formula & symmetry & system & theory & remark & result & lab value \\
\hline
FeSi-type RuSi & P213 & - & mTASK & - & calculated smallest direct gap 0.481 eV & band gap 0.31 eV (activated resistivity) \\
dicopper oxide & Fd-3m & - & SevenNet-0 (machine-learned potential) & - & volume 25.0 Å³ per atom & Cu2O (Pn-3m): volume 12.97 Å³/atom (diffraction) \\
ordered BeTe0.75Se0.25 & Amm2 & +3% biaxial strain in the (010) plane & DFT (r2SCAN) & without LO-TO splitting & highest zone-center phonon 498 cm⁻¹ & - \\
Co1 Cr3 Nb2 & R-3m & - & MACE-MPA-0 (machine-learned potential) & - & lowest optical phonon at the zone centre (negative if imaginary) -50.34 cm⁻¹ & - \\